DFT results

* CaRuNiO₆ (No. 149), on the lattice of BaRuNiO6: PBEsol+SOC magnetic moment per atom 0.22 μ_B/atom
* CuSiO₃ (No. 51), -3% uniaxial strain along [010]: rMS-RPBEl (remark: not the ground state) magnetic moment per atom 0.20 μ_B/atom
* Hf₄WCr (No. 123): optB86b-vdW+SOC magnetic moment per atom 0.26 μ_B/atom
* MgVBr₄ (No. 10): HLE17 magnetic moment per atom 0.50 μ_B/atom
* CoNi₅ (No. 187): AM05+SOC magnetic moment per atom 0.82 μ_B/atom
* MnZn3O4 (P-43m): LDA magnetic moment per atom 0.62 μ_B/atom
* MnGe2SeTe2 (P3m1): SCAN+rVV10 (remark: not the ground state) magnetic moment per atom 0.83 μ_B/atom
* CrFeCoGe (No. 216): PBEsol (remark: doubtful) magnetic moment per atom 0.64 μ_B/atom [measured: saturation moment per atom = 0.75 μB (polycrystal, 5 K, M(H) in a PPMS)]